DFT results

Task: estimate the DFT (PBE) result for AgCuBr2 in P3m1.
Answer: length of lattice vector a 4.173 Å, unit cell dimension c 7.154 Å, ρ_calc 5.097 g/cm³, average nearest-neighbor distance 2.533 Å and shortest interatomic distance 2.464 Å

Q: What does MACE-MPA-0 (machine-learned potential) give for selenium-site bromine (Br_Se) (next to 3 W) in WMo3Se2Te6 in P3m1 (sublattice concentration 1/6) (remark: doubtful: it includes the strain energy of another functional's geometry)?
A: The energy of substitution is 0.93 eV.

Q: What does EAM (force field) give for FePtNi in P3m1?
A: The Voigt–Reuss–Hill shear modulus is 47.58 GPa, the VRH Young's modulus is 130.6 GPa, the elastic modulus C11 is 272.3 GPa, the elastic modulus C12 is 147.0 GPa, the elastic modulus C13 is 108.9 GPa and the elastic modulus C33 is 260.9 GPa.

Q: What does r2SCAN meta-GGA give for a neutral aluminum vacancy defect (Vac_Al) in NiAl in R-3m (periodic cell with 32 atoms)?
A: The DOS near EF (about ±0.4 eV) is 0.521 states/eV per atom.

Q: What does PET-OMat-S (machine-learned potential) give for a (100)-oriented surface of HfZrC in Pmn21 (5.0 Å slab)?
A: The surface formation energy is 2.34 J/m².

Q: What does r2SCAN meta-GGA give for LaNi2P2 in I4/mmm?
A: The calculated Eg is 0.00 eV.
In the lab, it shows a band gap of 0 eV (metallic, no gap).

Q: What does WC give for a (111)-oriented surface of RhAl3 in Pm-3m (17.7 Å slab) (remark: doubtful: it includes the strain energy of another functional's geometry)?
A: The surface formation energy is 0.69 J/m².

Task: estimate the HSE03 result for a (111)-oriented surface of Ge (16.6 Å film with H-terminated surfaces).
Answer: calculated minimum direct band gap 0.676 eV

Task: estimate the r2SCAN meta-GGA result for the (001) surface of Co4Cu in Immm (18.2 Å film) (remark: doubtful: it includes the strain energy of another functional's geometry).
Answer: surface formation energy 2.69 J/m²

Task: estimate the DFT (PBE) result for a neutral carbon vacancy defect (Vac_C) in Hf2CN in C2/m (periodic cell with 32 atoms).
Answer: DOS near EF (about ±0.4 eV) 0.243 states/eV per atom

Task: estimate the rev-vdW-DF2 result for a neutral bismuth vacancy defect (Vac_Bi) in SnBiSbTe4 in R3m (periodic cell with 28 atoms).
Answer: mean radial shift ⟨Δr⟩ of the defect's first neighbours (negative if inward) -0.029 Å and largest host-atom relaxation distance 0.239 Å

Task: estimate the HSE06@PBE result for the (11-20) surface of A-type Y2O3 in P-3m1 (9.2 Å film).
Answer: ionisation energy 5.45 eV

Task: estimate the DFT (PBEsol) result for a (100)-oriented surface of PtNiGe2 in Pmn21 (3.6 Å slab).
Answer: work function 4.96 eV

Q: What does DFT (PBEsol) give for NaGaF4 in Cmcm (remark: doubtful)?
A: The hole effective mass (harmonic mean over directions) is 3.037 mₑ.

Q: What does WC give for chromium-site palladium (Pd_Cr) in thiospinel MgCr2S4 (25% Pd-doped) (remark: doubtful: the moment doesn't fit the electron count, so bands are partly filled on this k-mesh)?
A: The calculated electronic gap between occupied and empty levels is 0.000 eV.

Q: What does PET-MAD-S 1.6 (machine-learned potential) give for antimony-site lead (Pb_Sb) in SbI4 in Imma (sublattice concentration 1/6) (remark: doubtful: it includes the strain energy of another functional's geometry)?
A: The energy of substitution is -0.72 eV.